{"formula": "I4/mmm TiAl3(001) on Fm-3m K2PtCl6(110)", "xc": "r2SCAN+rVV10", "shortest distance across [Å]": 2.37, "interface dipole [eV]": -1.08}
{"formula": "hexagonal CdS (112̄0)/orthorhombic Ag₂BaSnS₄ (001) interface", "xc": "r2SCAN+rVV10 with HSE06 band edges", "valence offset (film less substrate) [eV]": -1.35, "conduction offset (film less substrate) [eV]": -0.477}
{"formula": "polar orthorhombic hafnia-structured HfO₂ (210)/Ag (111) interface", "xc": "r2SCAN+rVV10", "remark": "this method failed a lab check: a work of adhesion's change between two substrates", "work of separation [J/m²]": 0.880, "work of adhesion (at most twice the metal's surface energy) [J/m²]": 0.882, "contact angle [degrees]": 107}
{"formula": "tetragonal Mo₂N (101) on top of cubic GaN (110)", "xc": "r2SCAN+rVV10", "remark": "this method failed a lab check: work of separation", "work of separation [J/m²]": 3.68}
{"formula": "CaMg₅Bi₄", "sg": "#164", "xc": "DFT-r2SCAN", "volume [Å³ per atom]": 29.0}
{"formula": "tetragonal CdAs₂ (100)/trigonal La₂O₃ (011̄1) interface", "xc": "r2SCAN+rVV10 with HSE06 band edges", "valence offset (film less substrate) [eV]": 2.69, "conduction offset (film less substrate) [eV]": -1.67}
{"formula": "half-Heusler ScPtSb", "xc": "DFT-r2SCAN", "bulk modulus [GPa]": 124}
{"formula": "monolayer PtTe₂ stacked on monolayer In2Se3-oct", "xc": "r2SCAN+rVV10 with HSE06 band edges", "remark": "unreliable, as it has next to no gap", "electron barrier from the lower sheet into the upper [eV]": 1.08}
{"formula": "cubic YZn (111) on top of rhombohedral B (101̄1)", "xc": "r2SCAN+rVV10", "shortest distance across [Å]": 2.45, "interface dipole [eV]": -1.61}
{"formula": "ordered Cd₀.₂Zn₀.₈S", "sg": "#156", "xc": "G0W0 with spin-orbit coupling", "calculated band gap [eV]": 2.83, "measured": "Cd0.2Zn0.8S (alloy, F-43m): band gap 3.25 eV (film, 190 nm, optical absorption)"}
{"formula": "F-43m ZnS(110) on Fd-3m La2Hf2O7(110)", "xc": "r2SCAN+rVV10", "work of separation [J/m²]": 0.781, "shortest distance across [Å]": 1.97, "interface dipole [eV]": 1.51}
{"formula": "BiOCl on SnSe2", "xc": "r2SCAN+rVV10", "binding energy [meV/Å²]": 11.7, "spacing [Å]": 3.38, "interface dipole [eV]": -0.0469}